First-principles data

ordered Hf0.5Zr0.5O2 in P-4m2, #115, 3 GPa by vdW-DF (remark: without LO-TO splitting) => top optical phonon 643 cm⁻¹
WTiO5 in Pmn21, #31 by MACE-MPA-0 (machine-learned potential) (remark: without LO-TO splitting) => top optical phonon 880 cm⁻¹
BiSbTe3 in R3m by CHGNet 0.3.0+D3(BJ) (machine-learned potential) (remark: without LO-TO splitting) => top optical phonon 141 cm⁻¹ [measured: BiSbTe3 (alloy, R-3m): highest zone-centre phonon 155.5 cm⁻¹ (Raman)]
SnSiO4 in Cmmm by CHGNet 0.3.0 (machine-learned potential) (remark: without LO-TO splitting) => top optical phonon 794 cm⁻¹
CoFe6Mn in P4/mmm, #123 by PBE (remark: without LO-TO splitting) => top optical phonon 319 cm⁻¹
manganese gallium nitride in Pm-3m, #221 by PBE (remark: without LO-TO splitting) => top optical phonon 573 cm⁻¹
alpha-gallium mononitride by LDA (remark: without LO-TO splitting) => top optical phonon 698 cm⁻¹ [measured: highest zone-centre phonon 692 cm⁻¹ (300 K, inelastic x-ray scattering)]
CuPt-ordered In0.5Al0.5P in R3m, #160 by GFN1-xTB (tight binding) (remark: without LO-TO splitting) => top optical phonon 373 cm⁻¹
Sb2Te3, sheet by PBE (remark: without LO-TO splitting) => top optical phonon 169 cm⁻¹
Na2Al2SiAs in P4mm by PET-OMat-S (machine-learned potential) (remark: without LO-TO splitting) => top optical phonon 327 cm⁻¹
ordered Sr0.5Ca0.5O in R-3m, #166 by MACE-MPA-0 (machine-learned potential) (remark: without LO-TO splitting) => top optical phonon 429 cm⁻¹
ZrS2, sheet, -0.75% uniaxial strain along a shortest lattice vector by GFN1-xTB (tight binding) (remark: without LO-TO splitting) => top optical phonon 285 cm⁻¹
Ga4TeSeS2 in P3m1, #156 by PBE+D3(BJ) (remark: without LO-TO splitting) => top optical phonon 325 cm⁻¹
cobaltous chloride in P-3m1, #164 by LDA (remark: without LO-TO splitting) => top optical phonon 275 cm⁻¹
ordered Sn0.125Si0.875 in P-43m, #215 by GFN1-xTB (tight binding) (remark: without LO-TO splitting) => top optical phonon 443 cm⁻¹
Ta4GeC3 in P-43m, #215, uniaxial [001] strain of +1.5% by PET-OMAD-S (machine-learned potential) (remark: without LO-TO splitting) => top optical phonon 679 cm⁻¹